Calculated properties

We ran BEEF-vdW, on RPBE's structures on the (111) surface of Ta3V3C (Fd-3m) and found that its ΔE_CO* (BEEF-vdW) is -3.01 eV. We ran r²SCAN+rVV10 on NbLiF6 (R-3) and found that its mass per unit volume is 3.59 g cm⁻³, its energy relative to competing phases is -81 meV/atom and its energy of cohesion is 5.12 eV per atom. We ran DFT (r2SCAN) on the (211) surface plane of Fe4MnSiB2 (I4/mcm) and found that its surface energy σ is 2.4 J/m2. When BiCo5Y12 (Immm) is calculated with DFT (r2SCAN), the formation energy per atom is -0.2 eV per atom. We ran r²SCAN+rVV10 on the (100) surface plane of wurtzite-derived Zn2PN3 and found that its VBM depth below vacuum is 5.4 eV. We ran DFT (r2SCAN) on L12 AgPt3 and found that its volume per atom is 16 Å³ per atom. Experiment gives AgPt3 (Pm-3m) a volume of 14.83 Å³/atom (diffraction). When the (10-2) surface plane of BaBS3 (P21/c) is calculated with r²SCAN+rVV10, the surface energy σ is 0.5 J/m2. When the (001) surface plane of InAuTe2 (I-42m) is calculated with r²SCAN+rVV10, the VBM depth below vacuum is 5.8 eV. When InFe2Sc6 (Immm) is calculated with DFT (r2SCAN), the largest local moment is 2.23 μ_B, the saturation magnetic polarisation J_s is 0.08 T, the abs((N_↑ − N_↓)/(N_↑ + N_↓)) at E_F is 5 % and the lowest energy among non-FM spin configurations, referenced to FM is 12 meV per magnetic atom. When MgCu6S6 (R-3m) is calculated with DFT (r2SCAN), the compression modulus is 81 GPa. We ran DFT (PBEsol) on HfFeSi (Pnma) and found that its calculated E_gap is 0.0 eV. When Mn5Ge (Cmmm) (double counting: fixed, kelvin: 600) is calculated with r²SCAN+DMFT at 600 K with a fixed double counting, paramagnetic, the paramagnetic DMFT band gap is 0.0 eV and the largest unscreened (instantaneous) local moment along one axis within DMFT is 3.43 μ_B. When Ga5Pd2Sc5 (Immm) is calculated with DFT (PBEsol), the compression modulus is 100 GPa. We ran DFT (r2SCAN) on ZnRuTm (Imma) and found that its shear modulus is 44 GPa and its modulus of elasticity is 119 GPa. We ran band alignment in G0W0 (on r²SCAN's bands) on the (001) surface plane of Mg2GeO4 (Imma) and found that its ionisation energy of the most stable surface (G₀W₀) is 8.99 eV and its G0W0 electron affinity of the most stable surface is 2.60 eV. We ran DFT (r2SCAN) on PdMgSi (P63/mmc) and found that its volume per atom is 16 Å³ per atom. We ran DFT (r2SCAN) on CdS (P6222) and found that its volume per atom is 23 Å³ per atom. Experimentally, CdS (F-43m) has a volume of 24.81 Å³/atom (diffraction). When the (011) surface of SrNb2O6 (P21/c) is calculated with DFT (r2SCAN), the surface energy σ is 1.0 J/m2. We ran DFT (r2SCAN) on Sc5CN4 (I4/m) and found that its formation energy per atom is -1.8 eV per atom. When the point defect V_Ga× in GaO (Pbca) (Ga-rich growth conditions) is calculated with DFT (r2SCAN), the defect formation enthalpy ΔH_f is 5.7 eV. When InMg2SbN4 (Pmn21) (start: r²SCAN) is calculated with G0W0 from r²SCAN, the lowest direct E_g^QP (G0W0 from r2SCAN) is 2.55 eV and the ΔE_g (direct minus fundamental, G0W0 from r²SCAN) is 0.00 eV. When InHgPSe (R3m) is calculated with r²SCAN+rVV10, the compression modulus is 62 GPa. We ran r²SCAN+rVV10 on the point defect V_Se× in As2Te2Se (R-3m) and found that its total magnetic moment change ΔM upon vacancy formation is 0.00 μ_B. We ran DFT (r2SCAN) on Mn3Co4Ga (I4/mmm) and found that its volume per atom is 11 Å³ per atom.